DFT results

1. ordered InSe$_{0.25}$S$_{0.75}$ (Pm, no. 6): PBE+SOC (remark: doubtful: it includes the strain energy of another functional's geometry) enthalpy of formation -0.53 eV atom⁻¹
2. Cs$_{2}$AuSbCl$_{6}$ (P4/mmm, no. 123): PBE+D3(BJ) (remark: doubtful: it includes the strain energy of another functional's geometry) enthalpy of formation -1.27 eV atom⁻¹
3. TiSiC2 (P63mc): PBE enthalpy of formation -0.12 eV atom⁻¹
4. B$_{4}$N$_{3}$Sb (Pmm2, no. 25): r2SCAN (remark: doubtful: it includes the strain energy of another functional's geometry) enthalpy of formation 0.11 eV atom⁻¹
5. Mn3Co6In2Sb (P-3m1): PBE enthalpy of formation 0.00 eV atom⁻¹
6. Ge3SSeTe (P3m1): r2SCAN enthalpy of formation -0.10 eV atom⁻¹
7. Ir2Pd2AlAs (P4mm): PBE enthalpy of formation -0.34 eV atom⁻¹
8. intermetallic CoPdPt$_{2}$Ni$_{4}$ (Pmmm, no. 47): PBEsol (remark: doubtful: it includes the strain energy of another functional's geometry) enthalpy of formation -0.03 eV atom⁻¹
9. intermetallic CoNi$_{3}$Al$_{8}$ (P4/mmm, no. 123): LDA enthalpy of formation -0.45 eV atom⁻¹
10. ScHfN$_{2}$F (P$\bar{6}$m2, no. 187): LDA (remark: doubtful: it includes the strain energy of another functional's geometry) enthalpy of formation -1.88 eV atom⁻¹
11. MgZnHf2O6 (R3): SevenNet-l3i5 (machine-learned potential) enthalpy of formation -2.89 eV atom⁻¹
12. intermetallic Mn$_{2}$PtPd (Pmmm, no. 47): r2SCAN enthalpy of formation -0.63 eV atom⁻¹
13. Li$_{2}$BiAsO$_{6}$ (R3, no. 146): MACE-MPA-0 (machine-learned potential) enthalpy of formation -1.52 eV atom⁻¹
14. indium gallium aluminum nitride (InGa$_{2}$Al$_{3}$N$_{6}$) (P31m, no. 157): PBE+D3 enthalpy of formation -0.88 eV atom⁻¹
15. CdIn$_{2}$Se$_{2}$Te$_{2}$ (Aem2, no. 39): PBE enthalpy of formation -0.46 eV atom⁻¹
16. intermetallic IrCo$_{5}$ (C2/m, no. 12): SevenNet-0 (machine-learned potential) enthalpy of formation 0.01 eV atom⁻¹
17. Na3NbO8 (I-42m): PBE enthalpy of formation -1.37 eV atom⁻¹
18. In3GaSb2Bi2 (Cm): PBEsol enthalpy of formation 0.00 eV atom⁻¹
19. geversite (platinum diantimonide): LAK (remark: doubtful: it includes the strain energy of another functional's geometry) enthalpy of formation -0.48 eV atom⁻¹ [expt.: formation enthalpy = -159.6 kJ/mol (powder, high-temperature direct synthesis calorimetry)]
20. spinel CuRh$_{2}$S$_{4}$: rVV10 (remark: doubtful: it includes the strain energy of another functional's geometry) enthalpy of formation -0.55 eV atom⁻¹
21. NaMgP (P63mc): PBEsol enthalpy of formation -0.44 eV atom⁻¹
22. Si$_{3}$As$_{4}$ (I$\bar{4}$3d, no. 220): PET-MAD-S 1.6 (machine-learned potential) enthalpy of formation 0.14 eV atom⁻¹
23. ordered In$_{0.5}$Al$_{0.5}$N (P$\bar{4}$m2, no. 115): LDA enthalpy of formation -0.93 eV atom⁻¹
24. hafnium platinum nickel silicide (HfPt$_{2}$NiSi$_{4}$) (Pm, no. 6): r2SCAN enthalpy of formation -0.52 eV atom⁻¹